Formula & Symmetry & Case & lab value & Functional & Remark & Result \\
\hline
TiRh2Ni & P4/mmm & - & - & r2SCAN & - & lattice constant a 3.829 Å; lattice constant c 3.584 Å \\
alpha-tungsten diphosphide & - & Y$_{\mathrm{W}}$ center, site fraction 1/12 & - & r2SCAN & - & lattice constant a 8.595 Å; lattice constant b 3.233 Å; lattice constant c 7.502 Å; mean distance from the doped site to its 11 nearest neighbours 2.828 Å; change in volume per atom 3.170 % \\
SnPtS2Te2 & P3m1 & As substituting for S (site 1 of 2), 1 in 8 & - & r2SCAN+D3(BJ) & - & lattice constant a 3.878 Å; lattice constant c 11.36 Å; mean distance from the doped site to its 3 nearest neighbours 2.688 Å; change in volume per atom -2.435 % \\
Zr$_{3}$C$_{2}$S & #194 & Si$_{\mathrm{C}}$ center, site fraction 1/16 & - & r2SCAN & - & lattice constant a 3.439 Å; lattice constant c 17.61 Å; mean distance from the doped site to its 6 nearest neighbours 2.507 Å; change in volume per atom 1.993 % \\
PdTe$_{2}$ (palladium ditelluride) & #62 & Se$_{\mathrm{Te}}$ center (site 2 of 2), site fraction 1/16 & - & r2SCAN & - & lattice constant a 14.08 Å; lattice constant b 4.057 Å; lattice constant c 5.267 Å; mean distance from the doped site to its 3 nearest neighbours 2.653 Å; change in volume per atom -1.161 % \\
Y$_{3}$Sc$_{2}$AlN$_{6}$ & #12 & - & - & r2SCAN & - & lattice constant a 5.699 Å; lattice constant b 9.865 Å; lattice constant c 5.677 Å; density 5.165 g/cm³; mean distance to the nearest neighbour 2.272 Å; β of the conventional cell 109.6 ° \\
Ag$_{2}$Tl$_{2}$S$_{3}$Te & #1 & - & - & r2SCAN & - & lattice constant a 6.016 Å; lattice constant b 6.138 Å; lattice constant c 7.364 Å; density 6.338 g/cm³; mean distance to the nearest neighbour 2.580 Å; mean distance from Te to its 4 nearest neighbours 2.814 Å \\
Mn$_{3}$Fe$_{3}$PtNi & #99 & - & - & PBEsol & doubtful & lattice constant a 3.541 Å; lattice constant c 7.111 Å \\
infinite-layer CaCuO$_{2}$ & - & W$_{\mathrm{Ca}}$ center, site fraction 1/8 & - & r2SCAN & - & lattice constant a 3.861 Å; lattice constant c 3.101 Å; mean distance from the doped site to its 8 nearest neighbours 2.154 Å; change in volume per atom -0.566 % \\
tetragonal ReCoSr$_2$O$_6$ & I4/m & - & a = 5.566, c = 7.951 Å (rock-salt-ordered double perovskite) & PBEsol & - & lattice constant a 5.500 Å; lattice constant c 7.939 Å \\
CaMgCu & #129 & - & - & r2SCAN & - & lattice constant a 4.269 Å; lattice constant c 7.593 Å \\
Ag$_{4}$TiTe$_{4}$ & #121 & - & - & r2SCAN & - & lattice constant a 6.454 Å; lattice constant c 12.70 Å \\
V$_{5}$Mo & #164 & W$_{\mathrm{V}}$ center (site 1 of 3), site fraction 1/30 & - & r2SCAN & - & lattice constant a 4.255 Å; lattice constant c 5.242 Å; mean distance from the doped site to its 8 nearest neighbours 2.619 Å; change in volume per atom 0.571 % \\
La$_{2}$FeZnO$_{6}$ & #148 & - & - & r2SCAN & - & lattice constant a 5.570 Å; lattice constant c 13.31 Å \\
Ca2Pd4SnGe3 & P-4m2 & - & - & r2SCAN & - & lattice constant a 4.300 Å; lattice constant c 10.59 Å \\
WAlO$_{4}$ & #12 & - & a = 9.069, b = 5.705, c = 4.541 Å (X-ray diffraction, on the paper's own axes), density = 7.69 g/cm³ (single crystal) & HSE06 & - & lattice constant a 9.105 Å; lattice constant b 5.715 Å; lattice constant c 4.556 Å; density 7.706 g/cm³; mean distance to the nearest neighbour 1.898 Å; β of the conventional cell 92.36 ° \\